Crystal	Symmetry	Theory	Atomic volume [Å3/atom]	lab value
tetragonal Fe$_2$O$_5$Sr$_2$	P4/mmm	DFT (r2SCAN)	12.9	Fe2O5Sr2 (Ima2): volume 13.57 Å³/atom (diffraction)